Simulation summary

Within r2SCAN, HfZn3Al2Ga (No. 12) is found to have a density of 6.647 g/cm³, an average nearest-neighbor distance of 2.760 Å, a unit-cell edge length a of 9.638 Å, a b lattice parameter of 5.516 Å, a cell parameter along the c axis of 5.661 Å and an angle between the a and c axes of the conventional cell of 124.2 deg. Within r2SCAN+SOC, the (100) surface of Ta6WMo (I4/mmm) (4.6 Å film) (remark: doubtful: it includes the strain energy of another functional's geometry) is found to have a surface energy σ of 2.81 J/m2. Within TASK, the (100) surface of CeRu2P2 (I4/mmm) (6.0 Å film) (remark: doubtful: the cell's symmetry or starting geometry may have kept it from a lower structure) is found to have a DOS within ~0.2 eV of E_F of 1.250 states/eV per atom. Within r2SCAN, a neutral vacancy on the manganese sublattice in MnCo2Ga4 (No. 123) (28 atoms/cell) (remark: doubtful: the run may have ended in a false, metastable or unconverged electronic or spin state) is found to have a spin polarization near E_F of -0.49 % and a cell spin magnetic moment of 2.05 Bohr magnetons. Within r2SCAN, a neutral Se vacancy in Y5SiSe4 (I4/m) (30-atom cell, from the pure elements) is found to have an E_form of 4.52 eV. Sr substituting for Yb in YbOs2 (P63/mmc) (1 in 12) was studied in r2SCAN, where its unit-cell edge length a equals 5.278 Å, its cell parameter along the c axis equals 8.734 Å, its mean distance between the dopant and its 16 nearest neighbours equals 3.176 Å and its ΔV_atom/V_atom equals 0.782 %. Within r2SCAN, Pb2SnSe3 (No. 10) is found to have a calculated electronic gap between occupied and empty levels of 0.000 eV. Rh4Co (No. 12) was studied in PBEsol+SOC, where its DOS within ~0.2 eV of E_F equals 1.350 states/eV per atom, its maximum local spin moment equals 1.580 Bohr magnetons and its maximum absolute m_orb over all atomic sites equals 0.077 Bohr magnetons. Within PBEsol, strontium metatantalate (No. 12) is found to have a formation energy of -3.06 eV/atom. Within AM05, Ti8C2N(001) surface (No. 12) (slab thickness = 9.0 Å) (remark: doubtful: it includes the strain energy of another functional's geometry) is found to have a surface energy σ of 2.09 J/m2. Within HSE06, a fluorine-for-oxygen substitution (site 1 of 2) in K2Zn3O4 (No. 15) (on 1 of 16 sublattice sites) is found to have a calculated max. energy gap near E_F of 2.747 eV and a calculated electronic gap between occupied and empty levels of 0.000 eV. YBiO4(001) surface (No. 13) (slab thickness = 10.9 Å) was studied in r2SCAN+D3(BJ), where its surface energy σ equals 1.37 J/m2. Within HSE06, Zr2MoGe2(100) surface (No. 127) (slab thickness = 13.6 Å) is found to have a calculated energy gap of 0.00 eV. Within PBEsol, BiAlB2O6 (No. 5) is found to have an arithmetic mean of the Voigt and Reuss shear moduli of 17.68 GPa, a VRH Young's modulus of 44.42 GPa, a maximum phonon frequency at Γ (simulation cell) of 1436 cm-1, a Poisson's ratio from the Hill-averaged bulk and shear moduli of 0.256, a longitudinal sound velocity v_l (polycrystalline) of 3.597 km s⁻¹ and a speed of sound (shear waves, polycrystal) of 2.060 km s⁻¹. N substituting for O (next to 2 Ir and 1 W) in IrWO5 (Amm2) (1 in 20) was studied in r2SCAN (remark: doubtful), where its substitutional energy equals 2.66 eV. An arsenic-for-niobium substitution in A15 Nb3Au (on 1 of 24 sublattice sites) was studied in r2SCAN+SOC (remark: doubtful: it includes the strain energy of another functional's geometry), where its substitutional energy equals 0.03 eV. Within PBEsol, MgZrCo2(110) surface (No. 225) (slab thickness = 6.5 Å) is found to have a surface energy σ of 2.02 J/m2. Within PBEsol, Pd6Ga6AlCd2 (R-3) (remark: doubtful) is found to have a DOS within ~0.4 eV of E_F of 0.343 states/eV per atom. Within HSE06, Ra2IBr7 (No. 1) is found to have a calculated energy gap of 2.72 eV. Within PET-OMat-S (machine-learned potential), a neutral Zn interstitial in BaSi2 (P6/mmm) (36-atom cell, Ba-rich) is found to have an E_form of 2.48 eV. Within v2-sregTM, the (10-11) surface of AlP3 (R-3m) (10.2 Å film) is found to have an E_vac − E_CBM of 4.01 eV. Within r2SCAN+SOC, Ca substituting for Mg in MgPt3O6 (Cmmm) (1 in 6) (remark: doubtful: it includes the strain energy of another functional's geometry) is found to have a substitutional energy of -1.05 eV. Within PBEsol, HfSnSe2Te2(100) surface (No. 12) (slab thickness = 12.5 Å) is found to have a work function Φ of 5.44 eV. Within PBEsol+D3, a neutral vacancy on the arsenic sublattice (site 1 of 2) in Ga5As2Sb3 (No. 8) (supercell size: 30 atoms, reference: pure elements) (remark: doubtful: it includes the strain energy of another functional's geometry) is found to have an E_form of 2.87 eV. A neutral vacancy on the phosphorus sublattice (site 4 of 4) in In5Ga2P4As3 (No. 8) (supercell size: 42 atoms, reference: pure elements) was studied in PBEsol, where its E_form equals 2.60 eV. InGaTeS5 (P1) was studied in TASK (remark: doubtful), where its hole eff. mass (directional harmonic avg.) equals 3.200 m₀. A selenium-for-carbon substitution (5-fold site) in rhombohedral tetraaluminium tricarbide (on 1 of 27 sublattice sites) was studied in HSE06, where its calculated max. energy gap near E_F equals 2.188 eV and its calculated electronic gap between occupied and empty levels equals 0.000 eV. When undoped Al4C3 (R-3m) is measured, the band gap is 2.3 eV (single crystal, optical absorption). Within r2SCAN, a neutral carbon interstitial defect in YAuGa6 (No. 123) (32 atoms/cell) is found to have a largest host-atom relaxation distance of 0.112 Å. WNi2Cu(110) surface (No. 123) (slab thickness = 3.8 Å) was studied in MS0 (remark: doubtful: it includes the strain energy of another functional's geometry), where its surface energy σ equals 2.62 J/m2. Within PBEsol, a (100) slab of Rb2MgHF3 (~10 Å slab cut parallel to the {100} planes of the tetragonal parent structure) is found to have a calculated min. direct gap of 3.834 eV. Neutral antisite antimony on the arsenic sublattice (site 3 of 3) in In8As7Sb (No. 115) (supercell size: 32 atoms, reference: pure elements) was studied in PET-OMAD-S+D3(BJ) (machine-learned potential), where its E_form equals 0.34 eV. Within HSE06, a neutral vacancy on the indium sublattice (site 2 of 2) in MgIn2VO6 (No. 146) (40 atoms/cell) is found to have a cell spin magnetic moment of 1 Bohr magnetons and a maximum local spin moment of 0.977 Bohr magnetons.